Computed values

crystal	symmetry	case	experimental value	theory	remark	result
orthorhombic cadmium arsenide CdAs	Pbca	(001) facet, 12.3 Å film	-	LDA	-	electron affinity (EA) 4.31 eV
trigonal AlGa5N4P2	P3m1	V_Ga^{0} center (site 2 of 5), 36-atom cell, from the pure elements	-	PET-OMAD-S (machine-learned potential)	-	E_f 4.68 eV
tetragonal AlGa2AsSb2	I-4m2	-	-	SevenNet-0 (machine-learned potential)	without LO-TO splitting	maximum zone-center phonon frequency (no LO-TO splitting) 206 cm-1
CdHg5Te6	P1	-	-	PET-OMAD-S (machine-learned potential)	-	volume per atom 29.9 Å3/atom
cinnabar-type cadmium(II) telluride	P3221	(10-10) facet, 13.3 Å film	bulk CdTe (zincblende, F-43m): band gap 1.49 eV (298 K, direct)	WC	-	calculated Eg 1.01 eV
orthorhombic diantimony triselenide	Pnma	isolated sheet, 1 layer	-	rVV10	-	energy of cleavage 0.49 J/m²
Pb3S2Se	P-3m1	(10-10) surface, 11.0 Å film	-	TPSS	-	electron affinity (EA) 3.94 eV
cubic Ni2InSn intermetallic	Fm-3m	(110) facet, 6.7 Å film	-	PBE	-	γ_surf 0.61 J/m²
rhombohedral gallium aluminum oxide Ga3AlO6	R3	V_O^{0} center (site 1 of 2), 40-atom cell	Al0.5Ga1.5O3 (alloy, monoclinic beta, C2/m): band gap 5.15 eV (film, XPS energy loss onset)	HSE06@PBE	-	calculated largest eigenvalue gap in the neighborhood of the Fermi level 3.910 eV; calculated electronic gap between occupied and empty levels 3.910 eV
monoclinic Ag3In4Bi intermetallic	Pm	-	-	r²SCAN+rVV10	-	D(E) averaged from about 0.4 eV below to about 0.4 eV above EF 0.354 states/eV per atom
tetragonal CoRu intermetallic	P4/mmm	-	-	WC	doubtful: it includes the strain energy of another functional's geometry	ΔH_mix from the Fm-3m end members Co and Ru 92.13 meV/atom
rhombohedral Zn2SeTe	R3m	Sb_Zn center (next to 1 Se and 3 Te), 1 in 14	-	RPBE+U	-	total spin magnetic moment of the cell 0.926 μB; highest spin magnetic moment among all atomic sites 0.195 μB
Janus PtSSe	-	isolated sheet, 3 layers	-	PBE+D3(BJ)	doubtful	work function φ 5.61 eV
rutile germanium(IV) oxide	-	(001) facet, 8.7 Å film	-	r²SCAN+rVV10	-	electron affinity (EA) 6.54 eV
orthorhombic thallium lead triiodide	Cmcm	(110) facet, 8.7 Å film	bulk TlPbI3 (Cmcm): band gap 2.3 eV (indirect)	HSE03	-	calculated Eg 3.08 eV
monoclinic ZnMgSi2N4	P21	-	-	HSE06	-	calculated largest eigenvalue gap in the neighborhood of the Fermi level 4.912 eV; calculated electronic gap between occupied and empty levels 4.912 eV